First-principles data

[HSE] Ca6HgO8 (Fm-3m): calculated least direct gap = 1.85 eV
[HSE] cesium osmium oxide Cs9Os4O21 (P1): calculated least direct gap = 2.62 eV
[HSE] boron oxide (Pbcn): calculated least direct gap = 10.82 eV
[HSE] NbK4B3N6 (Im-3m): calculated least direct gap = 1.79 eV
[HSE] FeO2 (I-42d): calculated least direct gap = 1.72 eV
[HSE] Os2LaNa3Si2O12 (C2): calculated least direct gap = 2.42 eV, density = 6.10 g/cm³, energy above competing phases = 126 meV/atom
[HSE] MgB2C4 (C2/c): calculated least direct gap = 0.38 eV
[r²SCAN+U] iron titanium oxide Fe8Ti3O16 (P-1): calculated least direct gap = 1.09 eV
[r²SCAN+rVV10] RhSiSe3Cl (Cmc2_1): calculated least direct gap = 1.46 eV
[HSE06+D3] CuLaSiTe4 (P4/nbm): calculated least direct gap = 1.08 eV, density = 6.20 g/cm³
[HSE] calcium scandate (P-6): calculated least direct gap = 4.78 eV
[r²SCAN] ordered Sn0.125Ge0.875P2 (Pm): calculated least direct gap = 1.17 eV
[HSE] MgB7 (Imma): calculated least direct gap = 2.48 eV
[HSE] glaserite-type tripotassium sodium diselenate (P-3m1): calculated least direct gap = 5.96 eV
[HSE] lithium nitrate (R-3c): calculated least direct gap = 5.58 eV
[r²SCAN+U] tin molybdenum oxide SnMoO4 (I4_1md): calculated least direct gap = 1.05 eV
[r²SCAN] zirconium niobium tungsten nitride ZrNbWN5 (P-1): calculated least direct gap = 1.77 eV
[HSE] wurtzite beryllium telluride: calculated least direct gap = 3.53 eV [expt.: BeTe (F-43m): smallest direct gap 4.2 eV]
[HSE] SbAsS3 (P-1): calculated least direct gap = 2.33 eV, calculated band gap with spin-orbit coupling = 2.29 eV [expt.: SbAsS3 (amorphous): optical gap 1.87 eV (film, 298 K, indirect allowed Tauc fit, after 532 nm laser illumination, optical transmission)]
[r²SCAN] copper gallium vanadium nitride CuGa2VN4 (P222_1): calculated least direct gap = 0.71 eV
[HSE] WTeO6 (Imma): calculated least direct gap = 4.14 eV, calculated band gap with spin-orbit coupling = 3.80 eV
[HSE] cesium tellurite (P-3m1): calculated least direct gap = 4.83 eV, calculated band gap with spin-orbit coupling = 4.67 eV
[r²SCANh] Ti2ON2 (P1): calculated least direct gap = 1.92 eV, density = 4.46 g/cm³, energy above competing phases = 46 meV/atom
[HSE] zinc scandium sulfide ZnSc2S4 (Imma): calculated least direct gap = 2.09 eV [expt.: ZnSc2S4 (Fd-3m): optical gap 2.1 eV (at 300 K, by optical measurement)]